According to PBEsol, HfZr$_{2}$N$_{2}$ (Immm, no. 71) (remark: without LO-TO splitting) has a highest zone-center phonon frequency of 547 cm-1.
According to r²SCAN, ZrRh$_{8}$ (I4/mmm, no. 139) (remark: doubtful) has a volume of 14 Å³/atom.
According to BEEF-vdW, Mg$_{3}$RuPd$_{2}$InGa$_{2}$ (Amm2, no. 38) has a density of states within about 0.2 eV of the Fermi level of 0.373 states/eV per atom.
According to HSE06, CsKNa$_{2}$Te$_{2}$ (Pmma, no. 51) has a calculated band gap of 2.6 eV.
According to r²SCAN+D3(BJ), KSbI$_{4}$ (C2/m, no. 12) has a volume of 43 Å³/atom.
According to PET-OMAD-S (machine-learned potential), an ultrathin sheet of PbFCl has a mean in-plane Young's modulus of the sheet of 48.54 N/m.
According to r²SCAN+D4, C12H12O4 (C2/m) (at 1.5 GPa) has a volume of 8 Å³/atom. In experiments on C12H12O4 (C2/m) at ambient pressure, the volume is 9.20 Å³/atom (293 K, diffraction).
At the rVV10 level, HfCuPb (P6$_{3}$/mmc, no. 194) (remark: doubtful) shows a density of states within about 0.2 eV of the Fermi level of 0.368 states/eV per atom.
According to r²SCAN, TaCo$_{2}$ (Cmcm, no. 63) (constrained to the TaRh$_{2}$ lattice) has a net magnetic moment of 0.6 μB/atom.
According to r²SCAN, CaZn$_{2}$Ga (R$\bar{3}$m, no. 166) has a volume of 21 Å³/atom.
At the r²SCAN level, Ti2C (P-3m1) shows a bulk modulus of 144 GPa.
According to HSE06, Ca$_{4}$Zr$_{3}$TiO$_{12}$ (P4/mmm, no. 123) (P = 2 GPa) has a calculated band gap of 3.1 eV.